Calculated properties

At the HSE06@PBE level, AlSbO4 [P3121] (-1.5% (0001) biaxial strain) shows a computed E_g (direct) of 4.495 eV.
At the DFT-PBEsol level, Cs2HgS2 [Pbam] (+2.4% biaxial strain in (010), no Poisson relaxation) shows an average nearest-neighbor distance ⟨d_NN⟩ of 2.830 Å, a shortest bond length from Cs to its first coordination sphere of 3.600 Å and a longest Cs bond length in the first coordination shell of 4.632 Å.
At the DFT-PBE level, a 2D form of GaTe shows an average nearest-neighbor distance ⟨d_NN⟩ of 2.587 Å, a thickness excluding van der Waals radii of 5.023 Å, an a-axis length of 4.130 Å and a ⟨d⟩ from the Te site to its 3 NNs of 2.705 Å.
At the DFT-PBEsol level, InC [Fm-3m] shows a volume of 13.5 Å³/atom.
At the DFT-PBE level, VRuO4 [Cmmm] shows a volume of 10.2 Å³/atom.
According to DFT (LDA), CuSbPCl [P3m1] (-0.75% (0001) biaxial strain) has a computed electronic band gap of 0.41 eV.
According to DFT-PBEsol, SnGeSiN4 [Pm] (uniaxial strain ∥ [100]: -1%) has a volume of 12.7 Å³/atom.
At the DFT-r2SCAN level, Na2La2Si3O10 [I4/mmm] (-0.8% biaxial strain in the (001) plane) shows a computed E_g (direct) of 4.207 eV.
At the DFT-r2SCAN level, Cu4PdNiSn2 [Pmm2] (-3% (001) biaxial strain) shows a mean density of states in a window of roughly ±0.2 eV centred on E_F of 0.353 states/eV per atom, an energy relative to the unstrained structure of 16.91 meV per atom and a mean in-plane stress σ_∥ (positive = tensile) of -6.343 GPa.
According to DFT-PBE, GeC [R-3m] has an effective mass of electrons of 0.31 m0.
At the MACE-MPA-0 (machine-learned potential) level, LiSbS2 [P3m1] shows a formation energy from the elements of -0.58 eV/atom.
At the GFN1-xTB (tight binding) level, Ag5Cl4Br [I4/mmm] shows a compression modulus of 59 GPa.
At the MACE-MPA-0 (machine-learned potential) level, NiAs-type MoN [P63/mmc] (uniaxial strain ∥ [0001]: +0.5%) (remark: without LO-TO splitting) shows a maximum zone-center phonon frequency (no LO-TO splitting) of 373 cm-1.
At the r2SCAN+D4 level, SiSbAsO7 [P63] shows an effective mass of electrons of 0.51 m0.
At the optB88-vdW level, CdAsTe3 [C2/m] (in the CdPTe3 lattice) (remark: doubtful) shows a mean density of states in a window of roughly ±0.2 eV centred on E_F of 0.303 states/eV per atom.
According to DFT-PBEsol, Ge2Si [Imm2] has a volume of 22.5 Å³/atom.
According to DFT-PBE, NaSbSTe [Pmm2] has a volume of 27.3 Å³/atom.
According to DFT-PBEsol, wurtzite GaN [P63mc] has an isotropic shear modulus μ (Hill approximation) of 106.9 GPa, a VRH Young's modulus of 270.7 GPa, an elastic stiffness constant C11 of 350.3 GPa, an elastic stiffness constant C12 of 134.9 GPa and an elastic stiffness constant C13 of 95.15 GPa. In experiments on GaN (P63mc), the shear modulus is 123 GPa (isotropic average of measured elastic constants), the Young's modulus is 295 GPa (nanoindentation), the C11 is 390 GPa (wurtzite), the C12 is 145 GPa (wurtzite, single crystal, bulk) and the C13 is 106 GPa (wurtzite).
At the rVV10 level, WZrS2Te2 [P-6m2] shows a formation energy from the elements of -0.60 eV/atom.
According to WC, MnCoCuPb [F-43m] has a mean density of states in a window of roughly ±0.2 eV centred on E_F of 0.882 states/eV per atom, an average Fermi velocity of 3.444 10⁵ m/s, a near-E_F spin polarization of -38.82 % and a maximum spin magnetic moment on a single atom of 3.558 Bohr magnetons.
At the PET-OMat-S (machine-learned potential) level, CoPt2Ni [Cmmm] (remark: not the ground state) shows a volume of 13.4 Å³/atom.
According to PBE0, Hg2SSe [P3m1] has a computed electronic band gap of 0.00 eV.
According to DFT-PBEsol, SnSi2O6 [C2] (uniaxial strain ∥ [100]: +1.5%) has a lowest q = 0 optical phonon frequency ν_opt (minus sign if imaginary) of 106.1 cm-1.
According to MACE-MPA-0 (machine-learned potential), SrIn2As2 [P63/mmc] (uniaxial strain ∥ [11-20]: -3.6%) (remark: without LO-TO splitting) has a maximum zone-center phonon frequency (no LO-TO splitting) of 190 cm-1.